formula & space group & case & method & remark & result & measured \\
\hline
cubic lead(II) titanate & Pm$\bar{3}$m & - & TPSS & - & strong-absorption onset (α = 10 μm⁻¹) 2.697 eV; 589 nm reflectivity 28.40 %; n(589 nm) 3.282; imaginary part of the refractive index at 589 nm 0.021; n(193 nm) 2.476; imaginary part of the refractive index at 193 nm 1.907 & PbTiO3 (P4mm): refractive index = 2.668 (ceramic, at 633 nm, 300 K, ellipsometry) \\
chalcopyrite CuBSe2 & I-42d & -0.5% biaxial strain in the (100) plane & PBEsol & - & strong-absorption onset (α = 10 μm⁻¹) 2.455 eV; 589 nm reflectivity 34.78 %; n(589 nm) 3.875; imaginary part of the refractive index at 589 nm 0.056; n(193 nm) 2.608; imaginary part of the refractive index at 193 nm 2.096 & - \\
PtTl$_2$F$_6$ & P$\bar{3}$m1 & +1.5% [1$\bar{1}$00] uniaxial strain & r2SCANh & - & strong-absorption onset (α = 10 μm⁻¹) 3.753 eV; 589 nm reflectivity 10.14 %; n(589 nm) 1.935; imaginary part of the refractive index at 589 nm 0.000; n(193 nm) 2.515; imaginary part of the refractive index at 193 nm 0.286 & - \\
YAlO2S & P4mm & -2.4% biaxial strain in the (001) plane & LAK & - & strong-absorption onset (α = 10 μm⁻¹) 5.059 eV; 589 nm reflectivity 12.84 %; n(589 nm) 2.116; imaginary part of the refractive index at 589 nm 0.000; n(193 nm) 2.827; imaginary part of the refractive index at 193 nm 0.790 & - \\
In$_3$PAsSb & Pm & -2.4% [100] uniaxial strain & B1WC & - & strong-absorption onset (α = 10 μm⁻¹) 1.957 eV; 589 nm reflectivity 36.31 %; n(589 nm) 3.921; n(193 nm) 1.222; imaginary part of the refractive index at 193 nm 2.508 & - \\
Au2HgSiS3Se & Cm & - & evGW0@r2SCAN & - & strong-absorption onset (α = 10 μm⁻¹) 2.966 eV; 589 nm reflectivity 24.28 %; n(589 nm) 2.942; imaginary part of the refractive index at 589 nm 0.044; n(193 nm) 2.035; imaginary part of the refractive index at 193 nm 1.639 & - \\
Rb$_2$TiClBr$_5$ & I4mm & - & r2SCAN & - & strong-absorption onset (α = 10 μm⁻¹) 2.175 eV; 589 nm reflectivity 21.75 %; n(589 nm) 2.714; imaginary part of the refractive index at 589 nm 0.282; n(193 nm) 1.518; imaginary part of the refractive index at 193 nm 0.399 & - \\
moly disulfide & P$\bar{6}$m2 & - & HLE16 & - & strong-absorption onset (α = 10 μm⁻¹) 1.663 eV; 589 nm reflectivity 40.68 %; n(589 nm) 4.412; imaginary part of the refractive index at 589 nm 0.677; n(193 nm) 0.975; imaginary part of the refractive index at 193 nm 2.182 & MoS2 (hexagonal, P63/mmc): refractive index = 4.7 (at 589 nm, single value for anisotropic crystal) \\
Rb$_2$VSeCl$_5$ & I4mm & keeping the Rb$_2$NbSeCl$_5$ lattice & HSE06 & - & strong-absorption onset (α = 10 μm⁻¹) 2.519 eV; 589 nm reflectivity 15.43 %; n(589 nm) 2.294; imaginary part of the refractive index at 589 nm 0.006; n(193 nm) 2.029; imaginary part of the refractive index at 193 nm 0.328 & - \\
Cu$_2$HgGeS$_4$ & Pmn2$_1$ & 12 GPa & r2SCAN & - & strong-absorption onset (α = 10 μm⁻¹) 2.409 eV; 589 nm reflectivity 28.26 %; n(589 nm) 3.240; imaginary part of the refractive index at 589 nm 0.298; n(193 nm) 2.114; imaginary part of the refractive index at 193 nm 1.592 & - \\
montroydite (mercury monoxide) & - & -0.8% [010] uniaxial strain & HSE06+D3(BJ) & - & strong-absorption onset (α = 10 μm⁻¹) 3.527 eV; 589 nm reflectivity 17.78 %; n(589 nm) 2.458; imaginary part of the refractive index at 589 nm 0.000; n(193 nm) 2.180; imaginary part of the refractive index at 193 nm 1.315 & unstrained HgO (yellow, Pnma): refractive index = 2.37 \\
ordered Sn$_{0.5}$Ge$_{0.5}$O & Pc & - & r2SCAN+rVV10 & - & strong-absorption onset (α = 10 μm⁻¹) 3.190 eV; 589 nm reflectivity 21.05 %; n(589 nm) 2.696; imaginary part of the refractive index at 589 nm 0.000; n(193 nm) 1.660; imaginary part of the refractive index at 193 nm 1.290 & - \\
CaZnCdSeO$_6$ & R3 & - & B3PW91 & doubtful: the cells may differ in a second way, such as a distortion that only some of them made, so their differences needn't come from the stated change & strong-absorption onset (α = 10 μm⁻¹) 4.954 eV & - \\
Sn3Si3N8 & Pm & - & TASK & - & strong-absorption onset (α = 10 μm⁻¹) 4.259 eV; 589 nm reflectivity 12.73 %; n(589 nm) 2.109; imaginary part of the refractive index at 589 nm 0.000; n(193 nm) 2.183; imaginary part of the refractive index at 193 nm 0.571 & - \\
Pb4SSe2Te & F222 & - & r2SCAN & - & strong-absorption onset (α = 10 μm⁻¹) 1.676 eV; 589 nm reflectivity 53.66 %; n(589 nm) 5.796; imaginary part of the refractive index at 193 nm 1.285 & - \\
NaLiRaSnS4 & I-4 & - & M06-2X & - & strong-absorption onset (α = 10 μm⁻¹) 6.161 eV; 589 nm reflectivity 10.41 %; n(589 nm) 1.953; imaginary part of the refractive index at 589 nm 0.000; n(193 nm) 2.947; imaginary part of the refractive index at 193 nm 0.520 & - \\